DFT results

1. WIrAl$_3$ in I4mm, #107: DFT (PBE) volume 14.7 Å³ per atom
2. PbCdSSe in P-6m2: PBE+D3(BJ) formation energy -0.35 eV per atom
3. magnesium metaniobate in P4$_2$/mnm, #136: DFT (PBEsol) formation energy -2.82 eV per atom [experimental value: MgNb2O6 (Pbcn): formation enthalpy -2576 kJ/mol, or -2.966 eV/atom (powder, DSC heat of reaction of MgO with Nb2O5)]
4. theta-Al2O3 in C2/m, +4.5% shear strain between [010] and [100]: AM05 mean electron effective mass 0.38 electron masses
5. TiSiC$_2$ in P3m1, #156: DFT (PBE) hole mass (harmonic mean over directions) 1.568 m_e, shear modulus (Hill average) 77.28 GPa, Young's modulus (Hill average) 202.9 GPa, elastic constant C11 329.1 GPa, elastic constant C12 109.8 GPa
6. ordered AlSe$_{0.5}$S$_{0.5}$ in P$\bar{6}$m2, #187, +1.5% biaxial strain parallel to (0001): HSE06@PBE theoretical smallest direct gap 2.904 eV
7. aluminium antimonide in F$\bar{4}$3m, #216, +3% biaxial strain parallel to (001): DFT (PBEsol) theoretical band gap 0.74 eV [experimental value: unstrained AlSb (F-43m): band gap 1.63 eV (300 K, bulk)]
8. Y$_2$GaSn$_2$As in Amm2, #38, -2.4% uniaxial strain parallel to [100]: DFT (PBE) volume 23.9 Å³ per atom
9. ordered InSb$_{0.25}$P$_{0.75}$ in P$\bar{4}$3m, #215: r2SCAN+D3(BJ)-ATM (remark: without LO-TO splitting) highest zone-center phonon frequency 305 cm⁻¹
10. In$_3$AsSb$_2$ in Imm2, #44, +2.25% biaxial strain parallel to (001): DFT (PBE) (remark: without LO-TO splitting) highest zone-center phonon frequency 196 cm⁻¹
11. CrTaC$_2$ in P4/mmm, #123: MACE-MPA-0 (machine-learned potential) shear modulus (Hill average) 152.5 GPa, Young's modulus (Hill average) 389.3 GPa, elastic constant C11 497.8 GPa, elastic constant C12 227.2 GPa, elastic constant C13 153.3 GPa, elastic constant C33 549.4 GPa
12. Mn$_2$BiAs in P$\bar{6}$m2, #187: DFT (PBEsol) theoretical band gap 0.00 eV